First-principles data

Ti3Te5Se [R3] | r²SCAN+rVV10 | near-Fermi-level density of states (DOS, window half-width ≈ 0.2 eV): 0.420 states/eV per atom
Sr$_{2}$SI$_{2}$ [P$\bar{3}$m1] | rVV10 | m$_{h}$* (harmonic average over directions): 0.641 m_e | G$_{VRH}$: 11.28 GPa | VRH Young's modulus: 28.97 GPa | C$_{11}$: 44.81 GPa | C$_{12}$: 14.73 GPa
hafnium ruthenium vanadium nitride HfRuVN$_{3}$ [Imm2] | PET-OMat-S (machine-learned potential) | lowest Γ-point phonon frequency excluding acoustic modes (imaginary reported as negative): 62.98 cm⁻¹
Al$_{2}$SSe$_{2}$ [Cc] | r2SCAN meta-GGA (remark: doubtful: two programs disagree under PBEsol) | average nearest-neighbor distance ⟨d$_{NN}$⟩: 2.282 Å
VW intermetallic [Fd$\bar{3}$m], (2,2) superlattice | HSE06 hybrid DFT | calculated band gap: 0.0 eV
HfNb$_{3}$CN$_{3}$ [Amm2] | PBEsol+DMFT | maximum PM-phase persistent d-shell moment: 0.070 Bohr magnetons | highest instantaneous on-site magnetic moment of the d electrons: 1.624 Bohr magnetons | quasiparticle mass enhancement: 1.078
LiPd$_{2}$Cu$_{9}$ intermetallic [P$\bar{3}$m1] | PET-OMat-S (machine-learned potential) | V/N: 13 Å3/atom
MgGeO$_{3}$ ilmenite, +1.5% biaxial strain parallel to (10$\bar{1}$0) | HSE06 hybrid DFT | calculated direct gap E$_{g}$,dir: 5.892 eV | strain energy: 4.752 meV atom⁻¹ | avg. in-plane stress (+ = tension): 5.133 GPa; vs experiment: unstrained MgGeO3 (Pbca): optical gap = 5.68 eV (polycrystal, 295 K, diffuse reflectance)
TlCdFI$_{2}$ [P2$_{1}$/m], fixed TlCdFBr$_{2}$ cell | rVV10 | calculated direct gap E$_{g}$,dir: 2.256 eV
molybdenum silicide Mo$_{2}$Si [I4/mcm] | HSE03 | V/N: 14 Å3/atom
BiScS3 [P21/m] | DFT (PBEsol) | polycrystalline shear wave velocity: 1.891 km s⁻¹ | elastic Debye temperature θ$_{D}$: 215.6 K
G-phase MnAl$_{12}$ | DFT (PBEsol) | lowest Γ-point phonon frequency excluding acoustic modes (imaginary reported as negative): 162.3 cm⁻¹